Simulation summary

trigonal ordered In<sub>0.25</sub>Ga<sub>0.75</sub>Te<sub>0.5</sub>Se<sub>0.5</sub> (P3m1); PBE+D3(BJ); unit cell dimension a 4.006 Å; lattice parameter c 16.29 Å
Ta2O5 (Cmmm), N substituting for O (site 3 of 3), 5% N; LDA; unit cell dimension a 3.795 Å; lattice parameter b 12.97 Å; lattice parameter c 3.838 Å; average of the 2 shortest interatomic distances from the doping site 1.917 Å; change in average atomic volume 0.567 %
tetragonal Cu<sub>2</sub>HfS<sub>4</sub>Zn (I-4), Co<sub>Cu</sub> (site 1 of 2), substituted fraction x = 1/8; PBEsol; unit cell dimension a 5.313 Å; lattice parameter c 10.83 Å; average of the 4 shortest interatomic distances from the doping site 2.238 Å; change in average atomic volume -0.560 %
TaWN2 (P3m1); LDA; unit cell dimension a 3.018 Å
tetragonal ordered Hf<sub>0.5</sub>Zr<sub>0.5</sub>GeO<sub>4</sub> (I-4); PBEsol; unit cell dimension a 4.860 Å; lattice parameter c 10.51 Å; calculated density 7.264 g cm⁻³; mean distance to the closest neighbouring atom 1.839 Å; average distance between Ge and its 4 nearest neighbours 1.781 Å
fluorite-type Al2Cu (Fm-3m); PBEsol; unit cell dimension a 5.730 Å
1T-HfSe<sub>2</sub> (P-3m1); r2SCAN+D3(BJ); unit cell dimension a 3.744 Å; lattice parameter c 6.198 Å; calculated density 7.424 g cm⁻³; mean distance to the closest neighbouring atom 2.662 Å; average spacing between adjacent layers 6.199 Å; vs experiment: a = 3.747 Å, density = 7.46 g/cm³
monoclinic Au<sub>3</sub>Cu<sub>5</sub>Sn<sub>8</sub> (P2/m); r2SCAN; unit cell dimension a 5.220 Å; lattice parameter b 4.210 Å; lattice parameter c 14.69 Å
monoclinic Co<sub>2</sub>O<sub>4</sub>PdPt (P2/m); PBE; unit cell dimension a 4.952 Å; lattice parameter b 2.855 Å; lattice parameter c 6.191 Å; calculated density 9.517 g cm⁻³; mean distance to the closest neighbouring atom 1.937 Å; average distance between Pd and its 2 nearest neighbours 2.022 Å
Ga2AlP2As (P3m1); PBEsol; unit cell dimension a 3.904 Å; lattice parameter c 9.557 Å
CuAu-I Al<sub>0.5</sub>In<sub>0.5</sub>As, Cd<sub>In</sub>, ε<sub>biaxial</sub> = +2.4%, strain plane (001) in the ordered-cell basis, Cd doping level 25%; PBEsol; unit cell dimension a 4.258 Å; lattice parameter c 5.699 Å; average of the 4 shortest interatomic distances from the doping site 2.608 Å; change in average atomic volume -0.093 %
cubic AsLiMg (F-43m); r2SCAN; unit cell dimension a 6.157 Å; calculated density 3.021 g cm⁻³; mean distance to the closest neighbouring atom 2.666 Å; closest atom–atom distance 2.666 Å; vs experiment: a = 6.22 Å (MgAgAs type)
In4GaPAs4 (Imm2); PBEsol; unit cell dimension a 4.208 Å; lattice parameter b 4.220 Å; lattice parameter c 29.84 Å; calculated density 5.388 g cm⁻³; mean distance to the closest neighbouring atom 2.565 Å; closest atom–atom distance 2.441 Å
SnGe3SSe3 (Pm), Br substituting for Se (next to 2 Ge and 1 Sn), 1 in 12; rVV10; unit cell dimension a 4.471 Å; lattice parameter b 3.959 Å; lattice parameter c 11.39 Å; average of the 3 shortest interatomic distances from the doping site 2.976 Å; change in average atomic volume -0.340 %
rhombohedral Al<sub>2</sub>N<sub>4</sub>ScY (R-3m), S<sub>N</sub> (next to 3 Al and 3 Y), substituted fraction x = 1/16; PBEsol; unit cell dimension a 3.132 Å; lattice parameter c 30.58 Å; average of the 6 shortest interatomic distances from the doping site 2.411 Å; change in average atomic volume 3.068 %
monoclinic AsMg<sub>3</sub>P (Pm), Sb<sub>Mg</sub> (site 1 of 3), substituted fraction x = 1/18; PBEsol; unit cell dimension a 4.295 Å; lattice parameter b 4.369 Å; lattice parameter c 6.192 Å; average of the 4 shortest interatomic distances from the doping site 2.779 Å; change in average atomic volume 2.180 %
tetragonal Cu<sub>2</sub>Sb (P4/nmm); PBE; unit cell dimension a 4.025 Å; lattice parameter c 6.144 Å; calculated density 8.305 g cm⁻³; mean distance to the closest neighbouring atom 2.613 Å; closest atom–atom distance 2.586 Å; vs experiment: a = 3.992, c = 6.091 Å (tetragonal), density = 8.339 g/cm³
monoclinic Al<sub>5</sub>As<sub>6</sub>Ga (C2/m); PBE; unit cell dimension a 13.75 Å; lattice parameter b 3.781 Å; lattice parameter c 8.940 Å; calculated density 4.814 g cm⁻³; mean distance to the closest neighbouring atom 2.646 Å; cell angle beta (conventional cell) 103.9 °
B20 NiSi (P213); PBEsol; unit cell dimension a 4.469 Å
trigonal Br<sub>6</sub>MgSn<sub>2</sub> (P-31m); PBEsol; unit cell dimension a 7.115 Å; lattice parameter c 6.295 Å; calculated density 4.459 g cm⁻³; mean distance to the closest neighbouring atom 2.754 Å; average distance between Sn and its 6 nearest neighbours 2.960 Å
hcp Cd (P6<sub>3</sub>/mmc); PBEsol; unit cell dimension a 2.993 Å; lattice parameter c 5.286 Å; calculated density 9.103 g cm⁻³; mean distance to the closest neighbouring atom 2.993 Å; closest atom–atom distance 2.993 Å; vs experiment: a = 2.98, c = 5.62 Å (hexagonal), density = 8.6 g/cm³ (298 K, rounded value)
MgZnO2 (R-3m); PBE; unit cell dimension a 3.042 Å; lattice parameter c 14.81 Å; calculated density 5.108 g cm⁻³; mean distance to the closest neighbouring atom 2.135 Å; closest atom–atom distance 2.122 Å
rock-salt SSc (Fm-3m); PBEsol; unit cell dimension a 5.145 Å; calculated density 3.756 g cm⁻³; mean distance to the closest neighbouring atom 2.572 Å; closest atom–atom distance 2.572 Å; vs experiment: a = 5.19 Å (NaCl type, 298 K), density = 3.66 g/cm³ (NaCl type, 298 K)
rhombohedral F<sub>6</sub>LiP (R-3), at a (0001) biaxial strain of +3%, indices referred to the ordered structure's axes; PBE; unit cell dimension a 5.219 Å; lattice parameter c 12.61 Å; vs experiment: unstrained F6LiP (R-3): a = 4.932, c = 12.658 Å (single crystal, single-crystal XRD)